Computed values

Ca3CdO4 (Cmmm), -1.5% uniaxial strain along [100]
functional: PET-OMAD-S (machine-learned potential)
cell volume per atom: 13.2 Å³/atom

Hf3NbTi2C6 (C2/m), +0.5% biaxial strain in the (001) plane
functional: PET-MAD-S 1.6 (machine-learned potential)
cell volume per atom: 11.6 Å³/atom

CoPd (P3m1)
functional: SevenNet-0 (machine-learned potential)
cell volume per atom: 13.5 Å³/atom

α-MgCl2 (R-3m)
functional: MACE-MPA-0+D3(BJ) (machine-learned potential)
cell volume per atom: 21.9 Å³/atom
expt.: volume 21.88 Å³/atom (diffraction)